| Crystal | Space group | System | Theory | Result | experimental value |
|---|---|---|---|---|---|
| ordered HfZrMo₀.₇₅W₀.₂₅Ir | P4̄3m, no. 215 | +3% biaxial strain parallel to (001) | PBEsol | theoretical electronic band gap 0.0 eV | - |
| NaCl-type ThN | - | - | rVV10 | K_0 173 GPa | bulk modulus = 175 GPa (high-pressure X-ray diffraction) |